Simulation summary

Crystal  Symmetry  System  Functional  Remark  Result  observed
HgZnSeTe  R3m, rhombohedral  -3% (10-10) biaxial strain  r²SCAN  -  energy relative to the unstrained cell 13.97 meV/atom; mean in-plane stress, positive in tension -2.543 GPa  -
KLiTaNbO6  R3, rhombohedral  -  GGA-PBE  doubtful: it includes the strain energy of another functional's geometry  formation energy -2.61 eV/atom  -
zinc-blende GeC  -  -  r²SCAN  -  formation energy 0.31 eV/atom  -
Al5GaAs4Sb2  P1  -1% biaxial strain in the (100) plane  LDA  -  mean electron effective mass 0.08 m_e  -
LaBiAl2O6  P-3m1, trigonal  -  revTPSS  -  hole mass (harmonic mean over directions) 1.889 m_e  -
KMgP  P4/nmm, tetragonal  -3% (110) biaxial strain  GGA-PBEsol  -  energy relative to the unstrained cell 11.56 meV/atom; mean in-plane stress, positive in tension -2.664 GPa  -
BiSbSe3  -  two-dimensional structure, strained +2.4% along both in-plane axes  LDA  -  energy relative to the unstrained cell 9.261 meV/atom; mean in-plane stress, positive in tension 2.052 N/m  -
TiCl4  P2/c, monoclinic  -  PBE+D3(BJ)  -  static dielectric constant 7.1  -
MgZnO2  P3m1, trigonal  -2% (0001) biaxial strain  GW (G0W0@PBE)  -  computed smallest direct gap 3.456 eV  MgZnO2 (alloy, P63mc): band gap 4.5 eV (film)
VSnSe4  -  two-dimensional structure, in-plane uniaxial ε = +0.5%, ⊥ shortest lattice translation  GGA-PBEsol  -  lattice constant a 3.475 Å; lattice constant b 6.598 Å; mean distance to the nearest neighbour 2.526 Å; height between the outermost atoms 3.112 Å; shortest distance from Se to its first shell of neighbours 2.476 Å; longest distance from Se to its first shell of neighbours 2.724 Å  -
In4PAs2Sb  Pmm2, orthorhombic  -  GGA-PBE  -  volume 30.4 Å³/atom  -
BN  -  sheet, +3% biaxial strain in its plane  r²SCAN  -  lowest optical phonon at the zone centre (negative if imaginary) 832.1 cm⁻¹  -